DFT results

compound, space group, case, measured, functional, remark, result
HfSnS₂Se₂, -, "two-dimensional (2D) nanosheet, in-plane εxx = εyy = +0.8%", -, GGA-PBE, -, work function 6.21 eV
Mo₃SiC₄, "P4̄3m, no. 215", -, -, SevenNet-l3i5 (machine-learned potential), without LO-TO splitting, highest zone-center phonon frequency 804 cm⁻¹
ZrWO₅, "Pm, no. 6", +1% (001) biaxial strain, -, GLLB-SC, -, hole mass (harmonic mean over directions) 2.243 m_e
germanium carbide, "Pm, no. 6", "[100] axis strained by +1%, remaining dimensions unchanged", -, GGA-PBE, -, mean distance to the nearest neighbour 1.831 Å; shortest distance from Ge to its first shell of neighbours 2.048 Å; longest distance from Ge to its first shell of neighbours 2.233 Å
sodium molybdate, "Cmcm, no. 63", -, -, optB88-vdW, doubtful, hole mass (harmonic mean over directions) 4.091 m_e
Sc₂Nb₂AuCu, "Cm, no. 8", -, -, GGA-PBEsol, -, volume 17.7 Å³ per atom
In₄P₂BiSb, "R3m, no. 160", -, -, MACE-MPA-0 (machine-learned potential), -, formation energy -0.08 eV per atom
c-zirconium oxide, -, -, "ZrO2 (monoclinic, P21/c): smallest direct gap 5.3 eV (electron energy loss spectroscopy)", GGA-PBEsol, -, calculated smallest direct gap 3.683 eV